Task: estimate the HSE06 result for InLu$_5$ [P4/mmm].
Answer: average volume per atom 29.0 Å³ per atom

Task: estimate the LDA result for In2TeS4 [C2/m] (-0.75% biaxial strain in the (001) plane).
Answer: lowest zone-centre optic mode frequency (negative when imaginary) 41.89 cm^-1

Task: estimate the vdW-DF-cx result for GaIrLiTa [F$\bar{4}$3m].
Answer: formation enthalpy -0.55 eV per atom

Q: What does MACE-MPA-0 (machine-learned potential) give for As$_5$In$_6$N [P31m]?
A: The formation enthalpy is -0.17 eV per atom.

Q: What does SCAN give for IrKTe$_2$ [P6$_3$/mmc]?
A: The average electron effective mass is 0.27 mₑ.

Task: estimate the HSE06+D3 result for orthorhombic silicon disulfide (-1% uniaxial deformation along [100]).
Answer: average volume per atom 26.0 Å³ per atom
In experiments on unstrained SiS2 (Ibam), the volume is 24.96 Å³/atom (diffraction).

Task: estimate the PBEsol result for ε-Ti2N [P42/mnm] (-2% biaxial strain in the (110) plane).
Answer: N(E) within ~0.2 eV of E$_F$ 0.467 states/eV per atom, elastic strain energy 16.21 meV/atom and mean biaxial stress (tension positive) -11.17 GPa

Task: estimate the rVV10 result for Pt$_2$Se$_5$TeTi [Cm].
Answer: N(E) within ~0.2 eV of E$_F$ 0.219 states/eV per atom

Task: estimate the HSE06 result for AsCs$_2$LiNa$_3$Sb [Pm] (remark: without LO-TO splitting).
Answer: highest optical phonon frequency at Γ 278 cm^-1

Task: estimate the rev-vdW-DF2 result for Al$_2$SSe [Cm] (remark: doubtful).
Answer: average electron effective mass 0.72 mₑ

Task: estimate the HSE06+D3(BJ) result for MoNb$_2$S$_5$Se [Cm].
Answer: average volume per atom 17.9 Å³ per atom

Task: estimate the PBEsol result for MoPdV$_2$ [P4/mmm].
Answer: elastic Debye temperature θ$_D$ 394.6 K